We ran DFT-r2SCAN on ordered Ge1.5Si1.5N4 [Pm] ((001) biaxial strain, ε = +1.5%) and found that its volume is 11.6 Å³ per atom.

When InGa3Se3S [P3m1] (P = 3 GPa) is calculated with DFT (LDA), the volume is 22.2 Å³ per atom.

We ran DFT-PBEsol on ZrNi4Zn [F-43m] (-0.8% uniaxial strain along [001]) and found that its volume is 12.4 Å³ per atom.

When FePtPdNi [P2/m] (ε_[100] = +1.5%, uniaxial) is calculated with EAM (force field), the volume is 12.9 Å³ per atom.

When VAl [P-6m2] (+4.5% biaxial strain in the (0001) plane) is calculated with DFT-PBEsol, the volume is 15.1 Å³ per atom.

We ran SevenNet-l3i5+D3(BJ) (machine-learned potential) on CdI2-type HfSe2 and found that its volume is 24.5 Å³ per atom.

When Pd3Pt3Si2 [Pmmm] is calculated with BLYP, the volume is 15.7 Å³ per atom.

When Ba2LaTaO6 [R-3] (P = 4 GPa) is calculated with PET-OMAD-S (machine-learned potential), the volume is 15.6 Å³ per atom.

We ran r2SCAN+rVV10 on PbSiSb2 [R3m] and found that its volume is 35.4 Å³ per atom.

We ran MEAM (force field) on Co3Cu2 [C2/m] ((100) biaxial strain, ε = +1.6%) and found that its volume is 11.8 Å³ per atom.

When BiAl3O6 [Cm] is calculated with DFT-PBE, the volume is 12.1 Å³ per atom.

When α-cristobalite SiO2 [P4_12_12] (P = 4 GPa) is calculated with revPBE+D3, the volume is 11.4 Å³ per atom. Experimentally, SiO2 (P41212) at ambient pressure has a volume of 14.27 Å³/atom (296 K, diffraction).

We ran DFT-PBE on ordered Sn0.5Ge0.5O2 [Cmmm] and found that its volume is 11.5 Å³ per atom.

We ran PET-MAD-S 1.6 (machine-learned potential) on BaZrSb6 [C2/m] ((001) biaxial strain, ε = +2.4%) and found that its volume is 32.8 Å³ per atom.

When AuAl3 [Fm-3m] is calculated with PBE+D3(BJ), the volume is 16.5 Å³ per atom.

When In4P2AsSb [R3m] is calculated with MACE-MPA-0 (machine-learned potential), the volume is 29.6 Å³ per atom.

We ran r2SCAN+rVV10 on Ca2SnGeF8 [P4mm] and found that its volume is 13.7 Å³ per atom.

We ran DFT-PBEsol on Cs2SiF6 [Fm-3m] (P = 5 GPa) and found that its volume is 16.2 Å³ per atom.

When cubic perovskite BaMoO3 ((110) biaxial strain, ε = -1%) is calculated with DFT-PBEsol, the volume is 12.8 Å³ per atom.

We ran DFT-PBE on WZ InP and found that its volume is 26.5 Å³ per atom. Experiment gives InP (F-43m) a volume of 25.41 Å³/atom (diffraction).

We ran PBE+D3(BJ) on NbW3S5Se3 [Pm] (+2.25% biaxial strain in the (001) plane) and found that its volume is 19.3 Å³ per atom.

We ran PET-OMat-S (machine-learned potential) on Al4PAs2Sb [Pmm2] and found that its volume is 24.3 Å³ per atom.

When Zn3InGaO6 [R3m] (P = 6 GPa) is calculated with DFT-PBEsol, the volume is 11.4 Å³ per atom.

When LiMg2Pt [Fm-3m] is calculated with DFT (LDA), the volume is 15.6 Å³ per atom.

When KMoAl2F6 [Fm-3m] is calculated with MACE-MPA-0 (machine-learned potential), the volume is 20.1 Å³ per atom.

When O3-type NaCoO2 (ε_[0001] = -4.5%, uniaxial) is calculated with DFT-PBEsol, the volume is 9.0 Å³ per atom.

When Ba2Zn3O5 [Immm] (P = 4 GPa) is calculated with DFT-PBE, the volume is 14.4 Å³ per atom.

When InGa2N3 [P3m1] (+1% biaxial strain in the (0001) plane) is calculated with GFN1-xTB (tight binding), the volume is 14.5 Å³ per atom.

When TiTaNb2N4 [R-3m] is calculated with DFT-PBEsol, the volume is 10.2 Å³ per atom.

We ran DFT-PBE on CoPtCu [I4mm] and found that its volume is 13.0 Å³ per atom.

We ran PET-MAD-S 1.6 (machine-learned potential) on Na3YBr6 [Fm-3m] (P = 6 GPa) and found that its volume is 28.5 Å³ per atom.

When FeNiB2 [Pmc2_1] is calculated with WC, the volume is 7.8 Å³ per atom.